DFT results

We ran GGA-PBE on LiAuTa2O6 (R3) and found that its mean atomic volume is 11.8 Å3/atom. When RhRu2Ag (P3m1) is calculated with PET-OMat-S (machine-learned potential) (remark: without LO-TO splitting), the highest phonon wavenumber at q = 0 (without LO–TO splitting) is 274 cm^-1. When TaW2 (Fmmm) (+1.2% [001] uniaxial strain) is calculated with GGA-PBEsol, the mean atomic volume is 16.3 Å3/atom. We ran LDA on a two-dimensional (2D) nanosheet of TlBr (isotropic in-plane strain of +1.6%) and found that its electron affinity χ is 2.73 eV. We ran GGA-PBEsol on perite (PbBiO2Cl) (-1% (100) biaxial strain) and found that its mean atomic volume is 18.8 Å3/atom. When unstrained PbBiO2Cl (Cmcm) is measured, the volume is 19.49 Å³/atom (diffraction). When FeCoPd2B4 (Pm) is calculated with SevenNet-l3i5 (machine-learned potential) (remark: doubtful: it relaxed to a cell whose proportions differ from the given one's by over 8%), the compression modulus is 247 GPa. When YGa4AlN6 (P3m1) is calculated with r²SCAN, the directionally averaged hole effective mass (harmonic mean) is 0.669 mₑ. When Ta3WC4 (P-1) (C2/m chemical order, 42% hetero-pairs) is calculated with r²SCAN, the N(E) within ~0.4 eV of EF is 0.305 states/eV per atom. When Ti (P6/mmm) is calculated with spline MEAM (force field), the mean atomic volume is 17.2 Å3/atom. When Ti (P63/mmc) is measured, the volume is 17.64 Å³/atom (diffraction). We ran PBE+D3(BJ) on AlBNSb (Pmm2) and found that its mean atomic volume is 14.3 Å3/atom. When B2 CoFe (Pm-3m) is calculated with GGA-PBE, the E_form is -0.06 eV/atom. We ran GGA-PBEsol on EuMnCoAs2 (I-4m2) (remark: doubtful) and found that its N(E) within ~0.2 eV of EF is 0.871 states/eV per atom and its spin polarization near EF is 36.47 %.